First-principles data

r2SCAN+rVV10 run on monoclinic V₂PbBaO₇ in No. 7 finished: calculated density = 5.46 g/cm^3, energy above the lowest-energy combination of other phases = 9 meV atom⁻¹, cohesive energy E_c = 5.84 eV atom⁻¹
the Bethe-Salpeter equation (on r2SCAN's bands) run on tetragonal Cu₂BaO₄ in No. 88 finished: BSE binding energy of the lowest singlet exciton = 0.584 eV, energy offset ΔE of the lowest optically bright exciton from the lowest singlet state = 289 meV, energy of the first non-dark singlet exciton relative to the lowest singlet = 289 meV, total oscillator strength per unit volume of the lowest-energy bright exciton = 0.13 per nm³, first bright exciton's oscillator strength in its most strongly absorbed polarisation = 0.2 per nm³, ΔE_ST = 313.5 meV
r2SCANh run on rhombohedral bismuth oxide in No. 167 finished: computed energy band gap = 3.3 eV; vs observed: Bi2O3 (P21/c): band gap 2.8 eV (approximate)
r2SCAN+U run on CaThV2O8 in I-4m2 finished: elastic shear modulus = 43 GPa, Young's modulus E = 115 GPa
DFT (r2SCAN) run on monoclinic Zr₄O₅N₂ in No. 9 finished: V/N = 12 Å^3/atom
DFT (r2SCAN) run on rhombohedral TaZr₅N₅H₂ in No. 160 finished: magnetic moment = 0.0 μ_B/atom
DFT (PBEsol) run on tetragonal ScGeO in No. 129 finished: computed energy band gap = 0.0 eV
DFT (r2SCAN) run on tetragonal InAu₅Si in No. 123 finished: calculated density = 14.75 g/cm^3, energy above the lowest-energy combination of other phases = 27 meV atom⁻¹, cohesive energy E_c = 3.52 eV atom⁻¹, N(E_F) = 0.29 per eV per atom
r2SCAN+rVV10 run on monoclinic HfTe₂O₈ in No. 4 finished: V/N = 12 Å^3/atom
r2SCAN+rVV10 run on (100) triclinic KGeNbO₅ surface in No. 2 (remark: perhaps lowered by a distortion) finished: surface energy = 1.0 J/m²
DFT (r2SCAN) run on tetragonal Hf₁₁Mg₄N₁₆ in No. 139 finished: plasma energy (minimum over polarisation directions) = 4.31 eV, ω_p,mid/ω_p,max (principal values) = 1, solar absorptance α_s (flat surface) = 52 %, daylight transmittance at a film thickness of 200 nm = 17 %, Q_LSP (−ε′/ε″) at 555 nm = 0.00, reflectivity R(λ = 555 nm) = 11 %
DFT (r2SCAN) run on orthorhombic indium monosulfide in No. 71 finished: calculated density = 4.59 g/cm^3, energy above the lowest-energy combination of other phases = 11 meV atom⁻¹, cohesive energy E_c = 3.37 eV atom⁻¹; vs observed: InS (orthorhombic, Pnnm): density 5.2 g/cm³ (298 K)
Boltzmann equation in PET-MAD, on a structure that the potential relaxed and DFT didn't run on NaNbO2 in P63/mmc, temperature: 300 finished: average phonon thermal conductivity at room temperature from Boltzmann transport with an ML potential = 27.93 W/mK, BTE-calculated κ_latt in the direction of easiest heat flow at room temperature (ML interatomic potential) = 38.04 W/mK, lattice thermal conductivity along the least conductive direction at room temperature (BTE, machine-learned potential) = 7.71 W/mK, max/min LTC anisotropy at room temperature (MLIP-BTE) = 4.94, direction-averaged LTC in the isotopically pure limit at room temperature (MLP-based phonon BTE) = 27.94 W/mK, mean relative phonon linewidth at room temperature (BTE, machine-learning potential) = 1.04 %
Boltzmann equation in r2SCAN+U, with Cu's mass set to 4 run on monoclinic Ta₇Cu₆LuO₂₂ in No. 5, temperature: 300, mass of: Cu, mass: 4.0 finished: κ_C/(κ_P + κ_C) at room temperature (phonon BTE, r2SCAN+U, mass substitution on one element) = 32.53 %, relative contribution of four-phonon processes to the scattering of heat-carrying modes at room temperature, from the r²SCAN+U Boltzmann transport equation with the atomic mass of one element modified = 9.6 %, phonon MFP at 50% κ_L accumulation at room temperature from the r2SCAN+U BTE with the atomic mass of one element modified = 10.6 nm, a-axis lattice thermal conductivity at room temperature (BTE, r2SCAN+U, atomic mass of one element modified) = 2.74 W/mK, r2SCAN+U phonon thermal conductivity in the b direction at room temperature from the Boltzmann transport equation with one element's atomic mass changed = 2.84 W/mK, phonon thermal conductivity in the c direction at room temperature from the BTE with r2SCAN+U force constants and an artificial mass for one element = 2.40 W/mK
DFT (r2SCAN) run on CrB3 in R-3m, spin-orbit: if heavy finished: ρ(300 K) for 8 nm × 8 nm wire (r2SCAN, SOC-corrected where applicable) = 14.3 uOhm cm
B3LYP run on GeO2 in Pn-3m (remark: without LO-TO splitting) finished: ω_max(Γ) = 1005 cm^-1; vs observed: GeO2 (rutile-type, P42/mnm): highest zone-centre phonon 873 cm⁻¹ (300 K, micro-Raman spectroscopy)
HSE06 with spin-orbit coupling where it matters, at 300 K run on cubic rubidium auride in No. 225 finished: density of states effective mass of holes calculated with the HSE06 hybrid functional = 4.02 m_0
DFT (r2SCAN) run on K2H in P-3m1, (01-13) surface finished: surface energy = 0.2 J/m²
hybrid DFT (HSE06) run on monoclinic SiSeS in No. 14 finished: average in-plane hole effective mass (HSE06) = 2.82 m_0
r2SCAN+rVV10 run on (112̄0) hexagonal BiSnIn surface in No. 194 finished: surface energy = 0.5 J/m²
DFT (r2SCAN) run on (211) cubic Co₃Ge₃Si₄ surface in No. 229, non-spin-polarized finished: surface energy = 1.1 J/m²
r2SCAN+rVV10 run on (121) tetragonal Al₂MgSiP₄ surface in No. 82 finished: surface energy = 1.1 J/m²
hybrid DFT (HSE06) run on rhombohedral ZrCu₄Se₄ in No. 160 finished: formation enthalpy = -0.7 eV atom⁻¹
DFT (r2SCAN) run on rhombohedral BaC₆Te in No. 161 finished: magnetic moment = 0.0 μ_B/atom
hybrid DFT (HSE06) run on alpha-lanthanum metaborate, temperature: 300 finished: maximum directional lattice thermal conductivity κ_lat at room temperature (BTE with HSE06 force constants) = 9.13 W/mK, average isotopically pure lattice thermal conductivity at room temperature (BTE, HSE06) = 4.98 W/mK, four-phonon scattering fraction for heat-carrying phonons at room temperature (BTE, HSE06) = 14.3 %, cutoff MFP giving half of the total lattice thermal conductivity at room temperature by the BTE with the HSE06 hybrid functional = 7.0 nm, lattice thermal conductivity along the a axis at room temperature from the Boltzmann transport equation with HSE06 = 6.09 W/mK, lattice contribution to the thermal conductivity along b at room temperature (Boltzmann transport, HSE06 hybrid functional) = 2.78 W/mK
the Boltzmann equation for a metal (on r2SCAN's electron-phonon coupling, with PBEsol's spin-orbit correction) run on orthorhombic ordered Hf₀.₇₅Zr₀.₂₅C in No. 65 finished: r2SCAN electron mean free path at room temperature, including any spin-orbit correction = 24.6 nm, phonon contribution to the electrical resistivity at room temperature = 15.62 uOhm cm, ρ(300 K) for 8 nm × 8 nm wire (r2SCAN, SOC-corrected where applicable) = 42.6 uOhm cm, Drude relaxation time at room temperature (r2SCAN, with any spin-orbit correction) = 29.0 fs, ρ_max/ρ_min over directions (r2SCAN, SOC-corrected where applicable) = 1.03, r2SCAN electron-phonon resistivity at room temperature in the lowest-resistivity direction, including any SOC correction = 15.36 uOhm cm
r2SCAN, of the electrons alone, at long wavelengths run on trigonal ThLi₂As₂ in No. 164 finished: n = 3.118, birefringence = 0.521
DFT (r2SCAN) run on orthorhombic InZnLiAsP in No. 25 finished: V/N = 21 Å^3/atom
DFT (PBEsol) run on tetragonal PdNiLiSb in No. 129 finished: elastic shear modulus = 36 GPa, Young's modulus E = 99 GPa
r2SCAN+D4 run on Li2LuCu2Te4 in P-3m1 finished: elastic shear modulus = 17 GPa, Young's modulus E = 45 GPa
HSE06, on the structure from r2SCAN run on rhombohedral Sn₃Al₂F₁₂ in No. 161 finished: HSE06 electronic dielectric constant = 2.58
DFT (r2SCAN) run on cubic Fe₃Ta₃O in No. 227 finished: formation enthalpy = -0.6 eV atom⁻¹